Calculated properties

Within HSE06, cubic SiN2 [Pa-3] (ε_[001] = +1.2%, uniaxial) (remark: doubtful) is found to have a reciprocal of the direction-averaged inverse hole effective mass of 0.666 m0. rhombohedral CdHfF6 [R-3] was studied in PBEsol (remark: doubtful), where its reciprocal of the direction-averaged inverse hole effective mass equals 0.996 m0. cubic CsVCl6 [F-43m] was studied in r2SCAN (remark: doubtful), where its reciprocal of the direction-averaged inverse hole effective mass equals 2.357 m0. 2H-zinc(II) sulfide (shear strain of +3.6% between the [1-100] and [11-20] directions) was studied in PBEsol, where its reciprocal of the direction-averaged inverse hole effective mass equals 0.443 m0, its strain energy equals 2.585 meV atom⁻¹ and its shear stress τ equals 1.195 GPa. As measured, unstrained ZnS (P63mc) has a hole mass of 1.4 m_e (along c, top). Within LDA, trigonal YGeTaO6 [P312] (remark: doubtful) is found to have a reciprocal of the direction-averaged inverse hole effective mass of 2.113 m0. Within rVV10, orthorhombic C5H12Cl2N2Pd [P212121] (at 4.5 GPa) (remark: doubtful: two programs disagree under rVV10) is found to have a reciprocal of the direction-averaged inverse hole effective mass of 3.986 m0. Na2AuGaF6 [C2/m] was studied in GLLB-SC (remark: doubtful), where its reciprocal of the direction-averaged inverse hole effective mass equals 6.666 m0. Cs3KRb2O6 [Imm2] (+2.4% biaxial strain in the (001) plane) was studied in r2SCAN, where its reciprocal of the direction-averaged inverse hole effective mass equals 2.411 m0, its strain energy equals 3.802 meV atom⁻¹ and its average of the two in-plane principal stresses (tension taken as positive) equals 1.177 GPa.